According to vdW-DF2, the (11-20) surface of Pb3Sn2STe4 [R3m] (8.9 Å film) has a computed energy band gap of 0.89 eV. According to HSEsol, a (001)-oriented Ti2Rh surface [I4/mmm, tetragonal] (4.8 Å film) has a computed energy band gap of 0.00 eV. Measurements on bulk Ti2Rh (phase not stated) find a band gap of 0 eV (a metal, no gap). At the DFT (PBEsol) level, a neutral phosphorus monovacancy (site 5 of 6) in In5Ga3P6As2 [Pm, monoclinic] (32-atom cell) (remark: doubtful) shows a total magnetization of the cell of 0.446 Bohr magnetons and a maximum site-projected spin moment of 0.040 Bohr magnetons. At the SevenNet-0 (machine-learned potential) level, rhombohedral La2CoMnO6 shows an elastic stiffness constant C44 of 40.17 GPa, a νH of 0.337, a speed of sound (longitudinal, polycrystalline) of 5.242 km/s, a polycrystalline transverse sound velocity of 2.599 km/s and a θD^el of 378.6 K. At the HSE06 hybrid DFT level, La2NiCuO6 [R-3, rhombohedral] (remark: doubtful: it includes the strain energy of another functional's geometry) shows an E_form of -2.10 eV atom⁻¹. At the TASK level, Cd substituting for V in LaVO4 [P21/c] (1 in 4) shows a total magnetization of the cell of 1 Bohr magnetons and a maximum site-projected spin moment of 0.757 Bohr magnetons. At the HSE06 hybrid DFT level, hydrogen substituting for oxygen (site 1 of 4) in La3ScO6 [Cmc21, orthorhombic] (1 in 24) (remark: doubtful: the cells may differ in a second way, such as a distortion that only some of them made, so their differences needn't come from the stated change) shows an energy of substitution of 6.22 eV. At the r²SCAN+D3(BJ) level, the (11-20) surface of Zr3NbAl2C2 [P3m1] (6.5 Å film) shows a γ_surf of 2.40 J m⁻². At the DFT (PBEsol) level, a neutral tellurium monovacancy in Pb3Se2Te [P-3m1, trigonal] (24-atom cell, from the pure elements) shows a defect formation energy of 1.99 eV. At the PET-OMAD-S (machine-learned potential) level, a (100)-oriented α-V2O5 surface [Pmmn, orthorhombic] (3.5 Å film) shows a γ_surf of 0.45 J m⁻². At the r2SCAN meta-GGA level, a neutral iodine interstitial in Tl3In2I5 [C2/m, monoclinic] (30-atom cell) shows a maximum atomic displacement in the host lattice of 1.849 Å. According to r2SCAN meta-GGA, CaYS2 [P4/mmm, tetragonal] has a lattice constant a of 3.949 Å, a unit cell dimension c of 5.596 Å, a mass density of 3.675 g/cc, a mean NN distance of 2.792 Å and a minimum distance between any two atoms of 2.792 Å. According to PBEsol+DMFT, a neutral nitrogen monovacancy (next to 6 La) in La3Ni2N3P2 [I4/mmm, tetragonal] (50-atom cell) has a largest persistent d-electron local moment in the paramagnet of 0.019 Bohr magnetons and a largest instantaneous d-electron local moment of 0.757 Bohr magnetons. At the HSE06 hybrid DFT level, a neutral magnesium antisite on the gold site in MgScAu2 [Fm-3m, cubic] (64-atom cell) shows a DOS within ~0.4 eV of EF of 0.435 states/eV per atom. At the optPBE-vdW level, carbon substituting for nitrogen (4-fold site) in LaZrTaN3 [P21/m, monoclinic] (1 in 12) shows a DOS within ~0.4 eV of EF of 0.359 states/eV per atom. At the DFT (PBEsol) level, a (100)-oriented Ta2NbW2Mo4 surface [C2/m, monoclinic] (19.3 Å film) shows a γ_surf of 3.56 J m⁻². According to DFT (PBEsol), a neutral tin antisite on the selenium site (next to 3 In and 1 Mg) in MgSnIn4Se8 [R3m, rhombohedral] (28-atom cell, from the pure elements) has a defect formation energy of 2.22 eV. According to N12, Sc5Co4Sn [P4/mmm, tetragonal] has a DOS within ~0.2 eV of EF of 0.551 states/eV per atom. According to HSE06 hybrid DFT, a neutral interstitial hydrogen atom in Cu2MnZrS4 [Fmm2, orthorhombic] (32-atom cell) has a computed max. energy gap near EF of 1.313 eV, a computed E_gap (HOMO-LUMO) of 1.313 eV, a total magnetization of the cell of 1 Bohr magnetons and a maximum site-projected spin moment of 4.293 Bohr magnetons. According to HSE06 hybrid DFT, a neutral iridium antisite on the calcium site (8-fold site) in Ca2Ir2GaSi [P4mm, tetragonal] (24-atom cell) has a DOS within ~0.4 eV of EF of 0.249 states/eV per atom. According to r2SCAN meta-GGA, a (11-20)-oriented Mg2CdHgSe4 surface [P3m1, trigonal] (6.4 Å film) has a CBM depth below vacuum of 3.82 eV. At the r2SCAN meta-GGA level, zinc substituting for aluminum in MgLa2Al [P4/mmm, tetragonal] (1 in 8) shows a lattice constant a of 3.840 Å, a unit cell dimension c of 8.019 Å, an average of the 8 shortest interatomic distances from the doping site of 3.250 Å and a relative variation of the volume per atom of -0.306 %. According to r2SCAN meta-GGA, a neutral Pd-on-Mg antisite in MgScPd6 [P4/mmm] (32-atom cell) has a mean outward NN displacement Δr around the defect of -0.008 Å and a maximum atomic displacement in the host lattice of 0.014 Å. At the DFT (PBEsol) level, a (10-10)-oriented MoCo2 surface [P63/mmc, hexagonal] (4.0 Å film) shows an E_vac − EF of 4.39 eV. According to vdW-DF3-opt1, W substituting for Mo (site 2 of 2) in V5Mo3 [P4/mmm] (1 in 12) (remark: doubtful: it includes the strain energy of another functional's geometry) has an energy of substitution of 0.10 eV. At the r²SCAN+D3(BJ) level, a (11-20)-oriented 4H hexagonal Ag surface (7.2 Å film) (remark: doubtful) shows an E_vac − EF of 4.13 eV. In experiments on Ag (Fm-3m), the work function is 4.35 eV (UPS). At the PBEsol+SOC level, TiAgIn [C2/m] shows a DOS within ~0.2 eV of EF of 0.766 states/eV per atom, a maximum site-projected spin moment of 0.437 Bohr magnetons and a maximum absolute local orbital moment of 0.009 Bohr magnetons. At the r2SCAN meta-GGA level, a (010)-oriented double perovskite LiLa2ReO6 surface (11.3 Å film) shows an ionization potential of 4.11 eV. At the HSE06 hybrid DFT level, Rh2NiSn [Fm-3m, cubic] shows a DOS within ~0.2 eV of EF of 0.846 states/eV per atom, a spin polarisation near the Fermi level of -85.18 % and a maximum site-projected spin moment of 1.135 Bohr magnetons. According to DFT (PBEsol), Cr substituting for Fe in FeCo2Ga [Fm-3m] (1 in 8) has an energy of substitution of 0.54 eV. According to BLYP, tantalum substituting for niobium in NbWSi3C5 [P3m1, trigonal] (1 in 4) has a DOS within ~0.4 eV of EF of 0.303 states/eV per atom. According to HSE06 hybrid DFT, a neutral gallium monovacancy (next to 3 P) in Ga4NP2Sb [P3m1, trigonal] (32-atom cell) has a DOS within ~0.4 eV of EF of 0.113 states/eV per atom.